Simulation summary

Formula	Space group	System	Method	Result	experimental value
pyrite-type zinc disulfide	-	neutral Va_Zn, μ_Zn at the Zn-rich limit	DFT-r2SCAN	formation energy 2.4 eV	-
NaCl-type cerium phosphide	-	NSP calculation	r2SCAN+rVV10	volume 24 Å³ per atom	CeP (Fm-3m): volume = 25.63 Å³/atom (diffraction)
Li₂Ca₃Rh₇(10-11) surface	R-3m, rhombohedral	-	DFT-r2SCAN	surface energy 1.4 J/m²	-
TiW₄As₄(110) surface	I4/m, tetragonal	-	DFT-r2SCAN	work function 4.2 eV	-
AlB2-type BaGa₂	-	-	DFT-PBE	density 5.20 g/cm³; energy above competing phases -35 meV/atom; cohesive energy 2.86 eV/atom; states at Fermi level 0.71 per eV per atom	-
niobium dioxide bromide(100) surface	Pnma, orthorhombic	-	HSE06, with the vacuum from r2SCAN+rVV10	ionisation energy by HSE06 7.89 eV; electron affinity by HSE06 5.17 eV	-
ZrVGe	P4/nmm, tetragonal	-	DFT-PBE	magnetic moment 0.0 μB per atom	-
US₂O₉	P-1, triclinic	-	r2SCAN+rVV10	magnetic moment 0.0 μB per atom	-